First-principles data

PET-OMat-S (machine-learned potential) predicts that TaVN2 [P-6] (+3.6% shear strain between [1-100] and [11-20]) has an energy relative to the unstrained cell of 5.363 meV/atom and a shear stress of 4.577 GPa. DFT-PBEsol predicts that RuGeS4 [#65] (external pressure of 2.5 GPa) has a density of states within about 0.2 eV of the Fermi level of 0.489 states/eV per atom. DFT-PBE gives intermetallic NiAgAl2 [#160] ((0001)-plane biaxial strain: +1.5%) a volume of 15.4 Å³/atom. DFT-r2SCAN gives intermetallic Ti3Ta2Al11 [#99] a density of states within about 0.4 eV of the Fermi level of 0.367 states/eV per atom. DFT (LDA) gives K4ZnBiAs (potassium zinc bismuth arsenide) [#160] ((10-10)-plane biaxial strain: +1%) a calculated band gap of 0.33 eV. SevenNet-0 (machine-learned potential) predicts that alpha-silicon nitride has a formation energy of -1.15 eV/atom. Measurements on it find a formation enthalpy of -828.9 kJ/mol (α). PBE+U gives Ni3ZnNb2O9 [P3c1] a formation energy of -2.15 eV/atom. DFT-PBEsol gives cubic germanium monosulfide [#225] (external pressure of 10 GPa) a lattice constant a of 5.142 Å, a density of 5.114 g/cm³, a mean distance to the nearest neighbour of 2.571 Å, a shortest distance from Ge to its first shell of neighbours of 2.571 Å, a longest distance from Ge to its first shell of neighbours of 2.571 Å and a change in volume of -10.54 %. Experiment gives GeS (amorphous) at ambient pressure a density of 3.31 g/cm³. DFT-PBE gives SiGe [#44] ((001)-plane biaxial strain: -1%) an energy relative to the unstrained cell of 2.109 meV/atom and a mean in-plane stress, positive in tension of -1.446 GPa. PET-OMat-S (machine-learned potential) predicts that Cd3Be3S5Se [#8] has a volume of 20.4 Å³/atom. DFT-PBE predicts that SiC [R-3m] (+1.6% uniaxial strain along [11-20]) has a lattice constant a of 3.103 Å, a lattice constant c of 16.01 Å, a density of 2.965 g/cm³, a mean distance to the nearest neighbour of 1.763 Å, a shortest distance from C to its first shell of neighbours of 1.615 Å and a longest distance from C to its first shell of neighbours of 1.615 Å. Experiment gives unstrained SiC (hexagonal, P63mc) a density of 3.2 g/cm³ (300 K). PBE+SOC predicts that Si3C2Ge [P3m1] has a density of states within about 0.2 eV of the Fermi level of 0.217 states/eV per atom. GFN1-xTB (tight binding) gives GeSi2N4 [#74] ((001)-plane biaxial strain: +1.6%) a calculated band gap of 1.23 eV. PET-OMAD-S (machine-learned potential) gives calcium fluoride [#225] (-0.75% [110] uniaxial strain) a lowest optical phonon at the zone centre (negative if imaginary) of 246.6 cm⁻¹. DFT-PBEsol gives CoCu [P-6m2] (+1% uniaxial strain along [11-20]) a lattice constant c of 4.177 Å, a density of 9.238 g/cm³, a mean distance to the nearest neighbour of 2.458 Å, a shortest distance from Co to its first shell of neighbours of 2.458 Å, a longest distance from Co to its first shell of neighbours of 2.532 Å and a mean transverse strain of -0.327 %. PET-OMat-S (machine-learned potential) predicts that ilmenite-type nickel titanate (+1.2% [1-100] uniaxial strain) has a volume of 10.4 Å³/atom. Measurements on unstrained NiTiO3 (R-3) find a volume of 10.08 Å³/atom (diffraction).